Crystal  Space group  Case  experiment  Functional  Result
TaO(PO4)  P4/n  -  -  r²SCAN+rVV10  mass density 5.96 g cm⁻³; E_compound − E_competing phases -165 meV/atom; crystal binding energy relative to isolated atoms 6.56 eV per atom
cubic CaAu₅  F4̄3m  -  -  r2SCAN meta-GGA  room-temperature resistivity 31.1 μΩ·cm
Co2TiO6  P21/c  -  -  r2SCAN meta-GGA  total magnetic moment per atom 0.22 Bohr magnetons per atom
tetragonal AgCuB₂Se₄  I4̄  temperature: 900, carriers: electrons, doping: 19  -  r2SCAN meta-GGA  longitudinal modulus used as AMSET input 134 GPa
trigonal CdI  P3̄m1  -  -  r²SCAN+rVV10  G-modulus 8 GPa; E-modulus 20 GPa
rhombohedral Sb₂Se₃  -  -  Sb2Se3 (Pnma): volume = 26.92 Å³/atom (diffraction)  r²SCAN+rVV10  atomic volume 27.2 Å3/atom
ReMnB4  Pmmn  (111) surface  -  r2SCAN meta-GGA  surface energy σ 3.16 J/m²
monoclinic Na₄NiO₃  P2₁/c  -  -  r²SCAN+U  calculated direct gap Eg^dir 1.50 eV
Ra2BaCoO4(O2)  P-1  -  -  r²SCAN+U  mass density 6.76 g cm⁻³
monoclinic CdAlSiAs₃  P2₁  -  -  r2SCAN meta-GGA  mass density 4.59 g cm⁻³; E_compound − E_competing phases 16 meV/atom; crystal binding energy relative to isolated atoms 3.32 eV per atom
monoclinic NaCdBS₃  Cc  wavelength: 1550  -  at 1550 nm, r²SCAN carried to HSE06's gap by Miller's rule  maximum phase-matched effective nonlinear coefficient at 1550 nm 13.75 pm/V; phase-matched second-harmonic figure of merit d_eff²/n³ at a fundamental wavelength of 1550 nm 17.81 pm²/V²; powder d_eff (λ = 1550 nm) 9.98 pm/V; maximum second-order NLO coefficient d with the second harmonic co-polarized with the 1550 nm pump 19.32 pm/V
hexagonal Re₆RuPt  P6̄m2  -  -  r2SCAN meta-GGA  E_form -0.15 eV per atom